When vanadium replacing Mn in A-site-ordered perovskite EuCu3Mn4O12 (1 in 8) is calculated with GGA-PBEsol (remark: not the ground state), the density of states within about 0.4 eV of the Fermi level is 0.586 states/eV per atom, the spin polarisation near the Fermi level is 60.93 %, the net spin moment of the cell is 28.74 μB and the largest spin moment on one atom is 6.265 μB. When a Heusler TiNi2Ga(110) slab (8.2 Å film) is calculated with DFT-LDA, the density of states within about 0.2 eV of the Fermi level is 0.744 states/eV per atom. When the (110) surface of InCu3O2 (space group Cmce) (4.6 Å film) is calculated with HSEsol, the ionization energy is 5.3 eV. We ran optB88-vdW on a trigonal Hf2TaC2N(11-20) slab (space group P3m1) (6.4 Å film) (remark: doubtful: it includes the strain energy of another functional's geometry) and found that its surface energy is 3.5 J/m². We ran vdW-DF on a neutral missing Al atom in tetragonal Pd5Au2Al (space group I4/mmm) (32-atom cell) and found that its density of states within about 0.4 eV of the Fermi level is 0.773 states/eV per atom. We ran r2SCAN meta-GGA on Zn replacing Cu in hexagonal Co4NiCu (space group P-6) (1 in 6) (remark: doubtful) and found that its net spin moment of the cell is 47.71 μB. When Si replacing Ge in triclinic K3H2GeNO3 (space group P-1) (1 in 4) is calculated with r2SCAN meta-GGA, the substitution energy is -3.4 eV. We ran GGA-PBEsol on a monoclinic Mg3PdZn(110) slab (space group C2/m) (8.7 Å film) (remark: doubtful) and found that its density of states within about 0.2 eV of the Fermi level is 0.423 states/eV per atom. We ran r2SCAN meta-GGA on orthorhombic KPbBr3 (space group Cmcm) and found that its bulk modulus is 20 GPa. When Sn replacing Al (next to 4 Pt) in tetragonal Pt2CuAl3 (space group P-4m2) (1 in 12) is calculated with GGA-PBEsol, the density of states within about 0.4 eV of the Fermi level is 0.394 states/eV per atom. We ran HSE06 hybrid DFT on hexagonal YbZnSn (space group P63mc) and found that its calculated band gap is 0.0 eV. In the lab, YbZnSn (P63mc) shows a band gap of 0 eV (metallic, no gap). We ran DFT-LDA on Cl replacing Ge in rhombohedral GeAs2Te4 (space group R-3m) (1 in 4) and found that its calculated widest gap near the Fermi level is 0.207 eV and its calculated gap between filled and empty levels is 0.000 eV. When a neutral missing Sn atom (4-fold site) in tetragonal Sr2Rh4Sn3Bi (space group P-4m2) (30-atom cell) is calculated with r2SCAN meta-GGA, the mean outward shift of the defect site's first shell of neighbours is 0.131 Å and the largest shift of a host atom is 0.175 Å. When a neutral Hf-on-Al antisite in Hf4AlC2Te (space group P-6m2) (32-atom cell, from the pure elements) is calculated with BLYP (remark: doubtful: it includes the strain energy of another functional's geometry), the formation energy is 2.0 eV. We ran GGA-PBEsol on Cr3Si (space group Pm-3n) and found that its volume is 11 Å³ per atom. When it is measured, the volume is 11.81 Å³/atom (diffraction). We ran r2SCAN meta-GGA on a (010) surface slab of Ca2VO4 (about 14 Å thick (on the ordered crystal's own axes), with Mg for the outermost Ca) and found that its largest spin moment on one atom is 1.032 μB.